Calculated properties

Calculations on rhombohedral In$_{2}$Ga$_{2}$AsSb$_{3}$ (space group R3m, #160) with PBE+D3(BJ) yield a heat of formation of -0.09 eV atom⁻¹.
With PBEsol, we obtain for rhombohedral Sr$_{2}$F$_{3}$Cl (space group R3m, #160) a heat of formation of -3.56 eV atom⁻¹.
Calculations on zinc-blende HfC (space group F-43m) with PBE yield an incompressibility of 158 GPa. In the lab, HfC (Fm-3m) shows a bulk modulus of 241 GPa (298 K).
With r²SCAN+rVV10, we obtain for rhombohedral TiCrCN (space group R3m, #160) (remark: not the ground state) a computed bandgap of 0.00 eV.
With TASK, we obtain for monoclinic Ge$_{3}$C$_{5}$ (space group Cm, #8) (remark: doubtful) a m$_{h}$* (harmonic average over directions) of 0.355 m_e.
Calculations on HfSi4C5 (space group P3m1) with GFN1-xTB (tight binding) yield a m$_{e}$* of 4.20 m_e.
Calculations on monoclinic Hf$_{2}$WTiO$_{8}$ (space group C2/m, #12) (under biaxial strain of +1.6% in the (010) plane, other dimensions fixed) with PBEsol (remark: doubtful) yield a density of states within about 0.4 eV of the Fermi energy of 0.534 states/eV per atom.
Calculations on Si7C (space group P3m1) (+1.6% uniaxial strain along [11-20], other dimensions held) with r2SCAN (remark: doubtful: it includes the strain energy of another functional's geometry) yield an E(ε) − E(0) of 4.842 meV per atom.
With r2SCAN, we obtain for cubic Cs$_{3}$LuBr$_{6}$ (space group Fm$\bar{3}$m, #225) (under 0.5 GPa) (remark: doubtful) a m$_{h}$* (harmonic average over directions) of 2.529 m_e.
Calculations on orthorhombic cesium monoxide (Cs$_{2}$O) (space group Pnnm, #58) with r2SCAN yield a heat of formation of -1.06 eV atom⁻¹. Measurements on Cs2O (R-3m) find a formation enthalpy of -345.9 kJ/mol (298 K, thermochemical tables).
With HSE06, we obtain for triclinic nickel(II) metavanadate a magnetic moment of 0.22 μB/atom.
Calculations on cubic trichromium silicide (Cr$_{3}$Si) (space group Fm$\bar{3}$m, #225) with PBEsol yield a magnetic moment of 0.24 μB/atom.
With r2SCAN, we obtain for HfSn2SiO8 (space group Pmmm) (-1% biaxial strain in the (001) plane) a cell length a of 3.053 Å, a lattice parameter b of 6.499 Å, a c-axis lattice parameter of 6.666 Å, a density of 7.181 g/cm³, a mean distance to the closest neighbouring atom of 1.940 Å and a smallest first-neighbour distance of hafnium of 1.984 Å.
With LDA, we obtain for rhombohedral Mg$_{2}$SnGeO$_{6}$ (space group R3, #146) (remark: doubtful: it includes the strain energy of another functional's geometry) a heat of formation of -2.44 eV atom⁻¹.
With PBE, we obtain for tetragonal NaScTe$_{2}$ (space group I4/mcm, #140) a m$_{e}$* of 0.61 m_e.
Calculations on orthorhombic Ga$_{4}$AlP$_{5}$ (space group Imm2, #44) (under biaxial strain of -1.5% in the (010) plane, other dimensions fixed) with PET-OMat-S (machine-learned potential) yield an E(ε) − E(0) of 5.790 meV per atom and a mean in-plane stress (negative in compression) of -3.040 GPa.
Calculations on Ni2GeSi (space group Pmc21) (+2.4% biaxial strain in the (001) plane) with MACE-MPA-0 (machine-learned potential) yield an E(ε) − E(0) of 8.023 meV per atom and a mean in-plane stress (negative in compression) of 4.030 GPa.
Calculations on monoclinic Cd$_{2}$Hg$_{2}$SeTe$_{3}$ (space group Pm, #6) with Stillinger-Weber (force field) yield an incompressibility of 45 GPa.
With PBEsol, we obtain for GaAlN2 (space group R3m) a cell length a of 3.138 Å, a c-axis lattice parameter of 15.37 Å, a density of 4.741 g/cm³ and a mean distance to the closest neighbouring atom of 1.905 Å.
Calculations on tetragonal lithium selenogallate (LiGaSe$_{2}$) (space group P$\bar{4}$m2, #115) (Pm configuration, 67% heteroatomic pairs) with SevenNet-l3i5 (machine-learned potential) yield a V/N of 23.8 A^3/atom. Experiment gives LiGaSe2 (Pna21) a volume of 22.98 Å³/atom (diffraction).
With PBEsol, we obtain for orthorhombic PdNiAg$_{2}$ (space group Pmmm, #47) (AFM, alternating (100) planes) a largest on-site spin moment of 0.000 μ_B.
With PBE, we obtain for CsPt2Se3 (space group R-3m) (+1% biaxial strain in the (0001) plane, other dimensions held) a mean distance to the closest neighbouring atom of 2.683 Å, a smallest first-neighbour distance of platinum of 2.481 Å and a longest Pt bond length in the first coordination shell of 2.562 Å.
With HSE06, we obtain for tetragonal La$_{2}$LuFeO$_{6}$ (space group P4/mmm, #123) (under 5 GPa) a computed bandgap of 0.00 eV.
With PBEsol+D3, we obtain for Al2GaAs3 (space group I-4m2) a m$_{e}$* of 0.10 m_e.